DFT results

Compound  Symmetry  Case  Theory  Remark  Result  lab value
Si₂CGe  P3m1  nitrogen at the carbon position, sublattice concentration 1/9  r2SCAN meta-GGA  -  average DOS within approximately ±0.4 eV of the Fermi level 0.186 states/eV per atom  -
PdNi6AgIn4  Pmm2  -  r2SCAN meta-GGA  -  average DOS within approximately ±0.4 eV of the Fermi level 0.664 states/eV per atom  -
CrZnTe₂  R3̄m  (112̄0) facet, d_slab = 5.9 Å  DFT-LDA  not the ground state  magnetic moment 0.92 μB/atom  -
InGaNAs  R3m  (112̄0) facet, d_slab = 7.6 Å  DFT (PBE)  -  calculated minimum direct band gap 0.619 eV  -
V2Mn  P-3m1  (0001) surface, 10.4 Å film  DFT-LDA  doubtful  electron work function 3.94 eV  -
W₂SeTe₃  C2/m  atomically thin sheet, 1L  DFT (PBEsol)  doubtful  electron affinity χ 3.47 eV  -
Ge₃Sb₂S₃Te₃  Cm  -  DFT-LDA  doubtful  reciprocal of the direction-averaged inverse hole effective mass 0.162 mₑ  -
2H-molybdenum disulfide  -  bismuth at the molybdenum position, sublattice concentration 1/8  DFT (PBEsol)  doubtful: it includes the strain energy of another functional's geometry  substitutional energy 7.13 eV  -
CoNiAl₂  Pmma  (100) facet, d_slab = 6.1 Å  BLYP  -  average DOS within approximately ±0.2 eV of the Fermi level 0.585 states/eV per atom  -
B₄Al₄P₆SbAs  Imm2  -  PET-OMAD-S+D3(BJ) (machine-learned potential)  -  average volume per atom 16.3 Å3/atom  -
lithium oxide  Fm3̄m  (311) facet, d_slab = 12.6 Å  vdW-DF-cx  -  ionization energy 4.08 eV  -
RuIr  -  (110) slab, approximately 8 Å thick, {100} in cubic notation  DFT-LDA  -  average DOS within approximately ±0.2 eV of the Fermi level 1.207 states/eV per atom  -
CaZrAl₂Pb₂  I4mm  -  DFT-LDA  -  average volume per atom 22.2 Å3/atom  -
Zr₂TiSnN₄Cl₄  Fmm2  atomically thin sheet, 1L  PET-OMat-S (machine-learned potential)  doubtful: it includes the strain energy of another functional's geometry  formation enthalpy -1.41 eV per atom  -
RbSrCO₃F  -  (112̄0) slab, ~8 Å thick, outermost O replaced by S  HSE06@PBE  -  calculated minimum direct band gap 4.282 eV  -
BaPtGe  P2₁3  -  PET-OMAD-S (machine-learned potential)  -  average volume per atom 25.5 Å3/atom  volume = 25.59 Å³/atom (diffraction)
Ga₄As₃P  P4̄3m  -  LAK  -  calculated bandgap 1.35 eV  Ga4As3P (alloy, F-43m): band gap = 1.72 eV (film, photoluminescence)
PdNiSi2  Pmn21  (100) surface, 11.9 Å film  r2SCAN meta-GGA  -  average DOS within approximately ±0.2 eV of the Fermi level 0.368 states/eV per atom  -
ReSTe  F4̄3m  (001) facet, d_slab = 15.3 Å  DFT (PBE)  -  electron work function 4.72 eV  -
La2Cl3Br3  Pm  -  DFT (PBEsol)  -  B0 34 GPa  -
In4AlP3SbAs  Pm  -  DFT (PBE)  doubtful: it includes the strain energy of another functional's geometry  In₄AlP₃As₂–In₄AlP₃Sb₂ mixing energy (R3m endmembers as reference) 3.755 meV/atom  -
AlInTeSe  -  sheet  MACE-MPA-0+D3(BJ) (machine-learned potential)  -  formation enthalpy -0.37 eV per atom  -
MgCd₂PAs  P3m1  (112̄0) facet, d_slab = 6.3 Å  DFT-LDA  doubtful: it includes the strain energy of another functional's geometry  surface energy per unit area 0.81 J m-2  -
Al₂Ga₂PAs₂Sb  Cm  -  DFT (PBE)  doubtful: it includes the strain energy of another functional's geometry  formation enthalpy -0.33 eV per atom  -
Ga₂AlAsSb₂  Imm2  neutral antimony-on-arsenic antisite, 30-atom supercell, elemental reference states  SCAN  doubtful: it includes the strain energy of another functional's geometry  defect formation enthalpy ΔHf 0.27 eV  -
Al₄N₃P  Pm  carbon at the nitrogen position (site 1 of 3), at a (001) biaxial strain of +1.5% (ordered structure's axes), site fraction 1/12  PBE+D3(BJ)  doubtful  total spin magnetic moment of the cell 0.272 μ_B; maximum atom-resolved spin moment 0.051 μ_B  -
CoAl₇  P2/m  -  PET-OMat-S (machine-learned potential)  without LO-TO splitting  highest optical phonon frequency at Γ 399 1/cm  -
α-NaAlO2  R-3m  under +1.2% of biaxial strain in the (0001) plane (on the ordered crystal's own axes)  DFT (PBE)  -  cell parameter a 2.935 angstrom; c lattice constant 16.04 angstrom  unstrained NaAlO2 (α-NaFeO2 type, R-3m): a = 2.868, c = 15.88 Å
wurtzite cadmium sulfide  P6₃mc  (101̄0) facet, d_slab = 14.3 Å  HSE06@PBE  -  electron affinity χ 4.29 eV  CdS (P63mc): electron affinity = 4.8 eV (single crystal, photoemission)
monoclinic trinickel tetraselenide  -  -  DFT (PBEsol)  -  average DOS within approximately ±0.2 eV of the Fermi level 0.585 states/eV per atom  -
Ti₂MoIrSi₄  Pm  neutral iridium-on-molybdenum antisite, 32-atom supercell, elemental reference states  r2SCAN meta-GGA  -  defect formation enthalpy ΔHf -0.51 eV  -
InGaSe₂  P6₃mc  atomically thin sheet, 1L  rSCAN  doubtful  ionization energy 6.18 eV  -